Calculated properties

* LiAl(SO₄)₂ [P4̄, #81]: HSE06 energy of formation -1.92 eV/atom
* ReClF₃ [P4/nmm, #129]: r²SCAN+rVV10 density 5.46 g/cm³, cohesive energy 4.20 eV/atom
* Cs₂AgZnF₆ [P4₂/mnm, #136]: r2SCAN energy of formation -2.42 eV/atom
* ZrO₂ [P4̄3m, #215]: HSE06 energy of formation -3.56 eV/atom; vs measured: ZrO2 (monoclinic, P21/c): formation enthalpy -1100 kJ/mol (298 K)
* Sr2FeRuO6 [C2/m]: r2SCAN energy of formation -2.23 eV/atom
* CuNi₂O₃ [C2/m, #12], double counting: following, kelvin: 600: PBEsol+DMFT at 600 K magnetic ions' share of the states at the poorer edge of the gap by DMFT, taken as 0 if there is no gap or a wide band sets it 26 %
* Ti5VSb2 [P-4m2]: r2SCAN net moment 0.00 μB/atom
* Cs₂NaSbF₆ [Fm3̄m, #225]: r²SCAN+rVV10 bulk modulus 42 GPa
* Ag₃CuF₆ [P1̄, #2]: r²SCAN+rVV10 net moment 0.00 μB/atom
* inverse Heusler TiFe₂Co: PBE largest atomic moment 2.66 μB, magnetisation 1.16 T, size of the spin polarisation at Fermi level 28 %, lead of parallel spins over the best other order 129 meV per magnetic atom
* Ag₂CuV₂F₁₄ [P2₁, #4]: r²SCAN+U+rVV10 volume 12.6 Å³/atom
* Na₂FeCrS₄ [P2/m, #10]: r2SCAN largest atomic moment 3.85 μB, magnetisation 0.00 T, lead of parallel spins over the best other order -59.5 meV per magnetic atom
* stillwellite-type SrBPO₅: r2SCAN net moment 0.00 μB/atom
* Fr₂YBr₅ [P4/mmm, #123]: r²SCAN+rVV10 volume 42.9 Å³/atom
* K₂B₃O₄F(BF₄)₂ [P1, #1]: PBE net moment 0.00 μB/atom
* Rb₂Pt₃S₄ [Fmmm, #69]: HSEsol volume 24.8 Å³/atom; vs measured: volume 25.59 Å³/atom (diffraction)